TASK gives C14H12O8S4 (P-1, triclinic) (uniaxial [100] strain of +3.6%) a calculated smallest direct gap of 1.172 eV.
optPBE-vdW predicts that Ga2B5N6P (R3m, rhombohedral) ((0001) plane strained biaxially by +2%, remaining dimensions unchanged) has a calculated smallest direct gap of 0.808 eV.
r2SCAN+D3(BJ) gives SiSSe (P2_1/c, monoclinic) (+2% strain along [001], no Poisson relaxation) a calculated smallest direct gap of 3.139 eV.
PBE0-1/3 predicts that C16H11IO (P1, triclinic) has a calculated smallest direct gap of 4.181 eV.
DFT-HSE06 predicts that ordered In0.2Ga0.2Al0.6Sb (R3m, rhombohedral) ((0001)-plane biaxial strain: +3%) has a calculated smallest direct gap of 0.470 eV.
HSE06+D3 predicts that W2SnO8 (P-3m1, trigonal) has a calculated smallest direct gap of 5.824 eV and a hole mass (harmonic mean over directions) of 2.550 m_e.
sX-LDA predicts that AlZn2LiSe4 (I-4, tetragonal) has a calculated smallest direct gap of 2.948 eV and a hole mass (harmonic mean over directions) of 0.476 m_e.
HSE06+D3 gives Ga2In4Se5S (P3m1, trigonal) (uniaxial [1-100] strain of +1.2%) a calculated smallest direct gap of 1.246 eV, a hole mass (harmonic mean over directions) of 0.313 m_e, an energy relative to the unstrained cell of 0.517 meV/atom and a uniaxial stress, positive in tension of 0.757 GPa.
evGW0@PBEsol predicts that C8H4N2Se2 (P2_1/c, monoclinic) (using the C8H4N2S2 cell parameters) has a calculated smallest direct gap of 4.811 eV.
DFT-PBEsol predicts that ordered BaAl0.5Ga0.5SnH (P3m1, trigonal) (uniaxial [0001] strain of +0.75%) has a calculated smallest direct gap of 0.559 eV.
DFT-HSE06 predicts that Sn2CaS3 (I4/mmm, tetragonal) has a calculated smallest direct gap of 0.607 eV and a hole mass (harmonic mean over directions) of 0.105 m_e.
DFT (LDA) predicts that β-InSe ((0001)-plane biaxial strain: +1%) (remark: doubtful: the gap is so narrow that the bands may be crossed or inverted) has a calculated smallest direct gap of 0.017 eV. In experiments on unstrained InSe (P63/mmc), the band gap is 1.34 eV (single crystal, 17 K, optical absorption edge).
DFT-HSE06 predicts that ordered In0.2Al0.8As0.8Sb0.2 (I-4m2, tetragonal) ((001)-plane biaxial strain: +2.4%) has a calculated smallest direct gap of 1.581 eV, an energy relative to the unstrained cell of 8.890 meV/atom and a mean in-plane stress, positive in tension of 2.338 GPa.
DFT-HSE06 predicts that Ag2SiSeTe2 (Cmc21) (+0.8% biaxial strain in the (100) plane) has a calculated smallest direct gap of 1.383 eV.
r2SCAN+D3(BJ) gives CaB2O4 (I4/m, tetragonal) a calculated smallest direct gap of 6.352 eV.
DFT-HSE06 gives orthorhombic PbCsBr3 (-2.4% strain along [010], no Poisson relaxation) a calculated smallest direct gap of 3.896 eV and a median energy of the optical transitions of 6.980 eV.
mBJ+SOC predicts that ordered In0.5Al0.5S (I-42d, tetragonal) has a calculated smallest direct gap of 2.349 eV.
HSE06@PBE predicts that BaSe2Mo2O11 (Cmc2_1, orthorhombic) ((010) plane strained biaxially by +2.25%, remaining dimensions unchanged) has a calculated smallest direct gap of 4.261 eV.
MN15 predicts that ordered Na0.5Li0.5NbS2 (P-3m1, trigonal) has a calculated smallest direct gap of 3.299 eV.
HSE06+D3 predicts that ZrS2 (P63mc) (+1% biaxial strain in the (0001) plane, other dimensions held) has a calculated smallest direct gap of 2.546 eV, a hole mass (harmonic mean over directions) of 0.864 m_e, an energy relative to the unstrained cell of 2.121 meV/atom and a mean in-plane stress, positive in tension of 1.548 GPa.
GW (G0W0@PBEsol) gives NaHCl2 (Pnnm, orthorhombic) (uniaxial [010] strain of +4.5%) a calculated smallest direct gap of 8.218 eV.
r2SCANh predicts that GaZnAgS3 (Cm, monoclinic) ((001)-plane biaxial strain: -2%) has a calculated smallest direct gap of 1.984 eV.
DFT-HSE06 gives CdMg4Se3Te2 (Cm) a calculated smallest direct gap of 2.496 eV.
rev-vdW-DF2 predicts that ordered BiSbSe0.5Te2.5 (Cm, monoclinic) (shear strain of +4.5% between the [100] and [010] directions) (remark: doubtful: the gap is so narrow that the bands may be crossed or inverted) has a calculated smallest direct gap of 0.090 eV.